Calculated properties

Mo6RuNi in Pm-3, -1.5% uniaxial strain along [001] / PET-OMat-S (machine-learned potential) / energy relative to the unstrained cell 3.218 meV/atom / uniaxial stress, positive in tension -4.961 GPa
GeTi2O6 in C2 / WC (remark: doubtful) / electron effective mass 1.86 electron masses
CdC2Se2 in Pc / RPBE (remark: doubtful) / density of states within about 0.2 eV of the Fermi level 0.052 states/eV per atom
Y3NbO7 in Cmmm / r2SCAN / longest distance from Nb to its first shell of neighbours 1.993 Å
GaAl2As3 in P3m1 / GW (G0W0@LDA) / calculated smallest direct gap 1.633 eV
rhombohedral SbI3 in R-3, at 4 GPa / PBE+D3(BJ) (remark: without LO-TO splitting) / highest zone-center phonon 180 cm⁻¹; vs experiment: SbI3 (R-3) at ambient pressure: highest zone-centre phonon 177 cm⁻¹ (powder, Au mode, dispersed in Nujol, infrared absorption)
Ca3SeTe2 in P-6m2 / TASK / hole mass (harmonic mean over directions) 0.510 m_e
Zn2SnGeO6 in C2/m, +2% uniaxial strain along [001] / PBEsol / volume 12 Å³ per atom
BAl3P2As2 in Pmm2 / GFN1-xTB (tight binding) / volume 19 Å³ per atom
MgSiO3 in Cm, at 10 GPa / r2SCAN / longest distance from Si to its first shell of neighbours 1.821 Å / change in volume -9.849 %
Ge2OF2 in C2/m, -1.5% biaxial strain in the (001) plane, other dimensions held / r2SCAN+rVV10 / energy relative to the unstrained cell 1.965 meV/atom / mean in-plane stress, positive in tension -0.806 GPa
LuScSi2O7 in C2, +1.5% biaxial strain in the (001) plane / PBEsol / calculated smallest direct gap 4.680 eV
CaMn2Sb2 in P-3m1 / PBE / largest spin moment on one atom 3.585 μB; vs experiment: ordered moment 3.38 μB (for Mn, by neutron diffraction, on a powder, where another study found 2.8 μB)
AuCu4 in R-3m / PET-OMAD-S (machine-learned potential) / formation energy 0.1 eV per atom
In3Al2As2Sb3 in R3m / PBE+D3 / formation energy -0.2 eV per atom
LiVMo2O8 in C2/c / PBE+U / largest spin moment on one atom 1.850 μB
InP (indium phosphide), +2.4% shear strain between [110] and [001] / PBE+D3(BJ) (remark: without LO-TO splitting) / highest zone-center phonon 301 cm⁻¹; vs experiment: InP (F-43m): highest zone-centre phonon 304 cm⁻¹ (at room temperature, by Raman scattering, on a single crystal)
SmLa in P4/mmm / PBEsol / magnetic moment 3.2 μB per atom
Li2YInO4 in I-4m2 / GW (G0W0@PBE) / calculated band gap 4.2 eV
HgTe in P3221 / GW (G0W0@PBE) / calculated smallest direct gap 1.119 eV; vs experiment: HgTe (zincblende, F-43m): band gap 0.0 eV (298 K, zero-gap, direct)
PbPS3 in P21/c, on the lattice of PbPSe3 / mBJ / hole mass (harmonic mean over directions) 3.266 m_e
LaYGa2O6 in R32 / PBE / calculated band gap 3.5 eV
GeWO5 in I4mm, at 8 GPa / PBE / change in volume -5.704 %
W3Pt2Si4 in C2/m / MACE-MPA-0 (machine-learned potential) / volume 14 Å³ per atom